CuGaAl [F-43m] / PBEsol / DOS within ~0.2 eV of EF 0.279 states/eV per atom / Fermi velocity averaged over the Fermi surface 11.78 10⁵ m/s / Hill-averaged shear modulus GH 47.37 GPa / isotropic Young's modulus in the Voigt–Reuss–Hill (VRH) scheme 122.9 GPa / elastic stiffness coefficient c11 148.1 GPa / elastic stiffness coefficient c12 77.43 GPa
VTe2 [P-3m1] / PBE (remark: doubtful) / DOS within ~0.2 eV of EF 0.624 states/eV per atom / spin polarisation near the Fermi level 11.09 %
PbGeCTe [P3m1] / RPBE / DOS within ~0.2 eV of EF 0.233 states/eV per atom / Fermi velocity averaged over the Fermi surface 12.71 10⁵ m/s
FePtNi2 [Pmm2], -4.5% (001) biaxial strain / PBE / DOS within ~0.2 eV of EF 0.878 states/eV per atom / spin polarisation near the Fermi level -55.46 % / largest on-site spin moment 2.963 Bohr magnetons / strain energy 50.37 meV/atom / mean biaxial stress (tension positive) -15.36 GPa
Ga2InN2Sb [P3m1] / r²SCAN+rVV10 / DOS within ~0.2 eV of EF 0.186 states/eV per atom
Ti2Nb2Co5Ni [P4/mmm], uniaxial [110] strain of +1.5% / PBE / DOS within ~0.2 eV of EF 1.089 states/eV per atom / spin polarisation near the Fermi level 13.75 % / largest on-site spin moment 1.131 Bohr magnetons / strain energy 1.827 meV/atom / axial stress under uniaxial loading (tensile positive) 2.911 GPa
VReS2Te2 [P-6m2] / LDA / DOS within ~0.2 eV of EF 0.532 states/eV per atom
PtPd2NiSi4 [Pm] / PBE / DOS within ~0.2 eV of EF 0.294 states/eV per atom
IrO2 [P42/mnm], +0.75% biaxial strain in the (001) plane / PBEsol / DOS within ~0.2 eV of EF 0.488 states/eV per atom / strain energy 1.545 meV/atom / mean biaxial stress (tension positive) 3.395 GPa
PdRuSi [P-62m] / PBE / DOS within ~0.2 eV of EF 0.963 states/eV per atom / spin polarisation near the Fermi level -3.47 % / largest on-site spin moment 0.077 Bohr magnetons
HfCoNiSi2 [I-4m2], [001], [110] shear strain component = +1.2% / PBEsol / DOS within ~0.2 eV of EF 0.693 states/eV per atom / spin polarisation near the Fermi level 5.18 % / largest on-site spin moment 0.285 Bohr magnetons / strain energy 0.629 meV/atom / shearing stress (τ) 1.305 GPa
CuZr [R-3m] / PBEsol / DOS within ~0.2 eV of EF 1.072 states/eV per atom / Fermi velocity averaged over the Fermi surface 3.951 10⁵ m/s / energy relative to the Cm phase 339.1 meV/atom
Ru3Ni [Pmmm] / LDA / DOS within ~0.2 eV of EF 1.203 states/eV per atom / Fermi velocity averaged over the Fermi surface 3.796 10⁵ m/s
A15 trivanadium silicide [Pm-3n], +0.5% (111) biaxial strain / revTPSS / DOS within ~0.2 eV of EF 1.504 states/eV per atom
CuAuO2 [R-3m] / rVV10 / DOS within ~0.2 eV of EF 0.472 states/eV per atom / Fermi velocity averaged over the Fermi surface 3.365 10⁵ m/s
Ca2YCP [P4/mmm] / r²SCAN / DOS within ~0.2 eV of EF 0.113 states/eV per atom
ZrTiSi4 [Amm2] / r²SCAN / DOS within ~0.2 eV of EF 0.211 states/eV per atom
CdSn4S2Te3 [I4mm], at 1 GPa / r²SCAN / DOS within ~0.2 eV of EF 0.147 states/eV per atom
ZnMnSeTe [R-3m] / LDA / DOS within ~0.2 eV of EF 0.513 states/eV per atom / spin polarisation near the Fermi level -5.93 % / largest on-site spin moment 3.768 Bohr magnetons
Au2HgSnTe4 [I-42m], P = 1 GPa / PBE / DOS within ~0.2 eV of EF 0.139 states/eV per atom
fcc copper / WC+SOC / DOS within ~0.2 eV of EF 0.301 states/eV per atom / Fermi velocity averaged over the Fermi surface 10.82 10⁵ m/s
B2 RuAl [Pm-3m] / PBEsol / DOS within ~0.2 eV of EF 0.778 states/eV per atom / Fermi velocity averaged over the Fermi surface 5.660 10⁵ m/s / Hill-averaged shear modulus GH 116.0 GPa / isotropic Young's modulus in the Voigt–Reuss–Hill (VRH) scheme 296.3 GPa / elastic stiffness coefficient c11 340.9 GPa / elastic stiffness coefficient c12 162.3 GPa [observed: shear modulus = 106 GPa (polycrystal, experimental column of Table 8), Young's modulus = 267 GPa (B2)]
PtCuAl [F-43m] / PBEsol / DOS within ~0.2 eV of EF 0.407 states/eV per atom / Fermi velocity averaged over the Fermi surface 8.968 10⁵ m/s
InLiO [P4/mmm], at 10 GPa / MS2 / DOS within ~0.2 eV of EF 0.130 states/eV per atom